When TiSnPb₂O₆ (Pmm2) is calculated with r2SCAN, the hole eff. mass (directional harmonic avg.) is 0.642 mₑ.
We ran optB88-vdW on NbMoSe4 (P-6m2) and found that its formation enthalpy is -0.74 eV atom⁻¹.
When WZrC (Ima2) is calculated with RPBE, the average volume per atom is 13.7 Å³/atom.
When SnPb₂SeTe₂ (Imm2) is calculated with PBEsol, the average volume per atom is 30.9 Å³/atom.
We ran r2SCAN on InLiTe₂ (P4/mmm) (remark: doubtful) and found that its density of states N(E) averaged over approximately EF ± 0.4 eV is 0.403 states/eV per atom.
We ran LDA on In₃YO₆ (R3) and found that its average volume per atom is 12.8 Å³/atom.
We ran PBE on WZrN₂ (P6̄m2) (+3% uniaxial deformation along [0001], cell otherwise fixed) and found that its density of states N(E) averaged over approximately EF ± 0.2 eV is 0.144 states/eV per atom, its E_strained − E_unstrained is 13.10 meV per atom and its stress along the uniaxial loading direction (positive for tension) is 13.01 GPa.
When ordered Hf₀.₅Zr₀.₅O₂ (P4/mmm) (external pressure of 8 GPa) is calculated with HSE06@PBE, the calculated direct band gap is 5.307 eV.
We ran RPBE on Te (P3₁21) and found that its average volume per atom is 38.6 Å³/atom. In experiments on Te (P3121), the volume is 33.94 Å³/atom (diffraction).
We ran PBEsol on Fe₄MnNb (P6₃mc) and found that its magnetization M is 1.28 Bohr magnetons per atom.
When ScInO3 (R32) is calculated with r2SCAN+rVV10, the calculated Eg is 3.46 eV.
When YP (Fm3̄m) is calculated with SevenNet-l3i5 (machine-learned potential), the GH is 48.77 GPa, the modulus of elasticity (Hill average) is 124.8 GPa, the elastic constant C11 is 180.8 GPa, the elastic constant C12 is 50.72 GPa and the elastic constant C44 is 40.16 GPa.
We ran PET-MAD-S 1.6+D3(BJ) (machine-learned potential) on HgLiP (F4̄3m) (remark: without LO-TO splitting) and found that its highest Γ-point phonon frequency is 267 cm^-1.
We ran r2SCAN+rVV10 on Mn₂LiO₃ (C2/c) (under biaxial strain of +3% in the (100) plane) (remark: not the ground state) and found that its magnetization M is 1.50 Bohr magnetons per atom.
When a sheet of Ge2SSe3 (on the lattice of Sn2SSe3) is calculated with PBE+SOC (remark: doubtful), the electron affinity is 6.04 eV.
We ran PBE on TaPb₂ScO₆ (Pmm2) (-2% uniaxial deformation along [001]) and found that its a is 4.065 Å, its b lattice parameter is 8.238 Å, its lattice parameter c is 4.195 Å, its ρ is 8.704 g/cm3, its ⟨dNN⟩ is 2.066 Å and its d_min(Sc–first shell) is 2.002 Å.
We ran PBE on LiV2O4 (Fd-3m) (started as Imma) and found that its density of states N(E) averaged over approximately EF ± 0.4 eV is 0.633 states/eV per atom, its spin polarisation of the electronic states near the Fermi level is 74.93 %, its largest on-site spin moment is 1.312 μB and its E − E(P21/m) is -48.60 meV per atom.
We ran MACE-MPA-0 (machine-learned potential) on VBa₂SbO₆ (P4/mmm) and found that its lowest optical-branch frequency at the BZ center (negative for an imaginary mode) is 83.06 cm^-1.
We ran PBE on AuCuSn2 (Pmma) (-3% uniaxial strain along [010]) and found that its average volume per atom is 21.5 Å³/atom.
We ran AM05 on CuScSn2O6 (R3) (on the lattice of CuAlSn2O6) and found that its calculated direct band gap is 0.190 eV.
We ran r2SCAN on RuS₂ (P6₃/mmc) and found that its density of states N(E) averaged over approximately EF ± 0.2 eV is 0.805 states/eV per atom.
When cotunnite-type TiO₂ is calculated with PBEsol, the average volume per atom is 8.3 Å³/atom. In the lab, TiO2 (P42/mnm) shows a volume of 10.39 Å³/atom (diffraction).
When CoRh (P6̄m2) (under biaxial strain of +2.4% in the (101̄0) plane) is calculated with vdW-DF, the average volume per atom is 13.9 Å³/atom.
We ran HSE06@PBE on ordered Ge₀.₈₇₅Si₀.₁₂₅ (C2/m) ((001) biaxial strain, ε∥ = +1%, ε⊥ = 0) and found that its calculated Eg is 0.69 eV.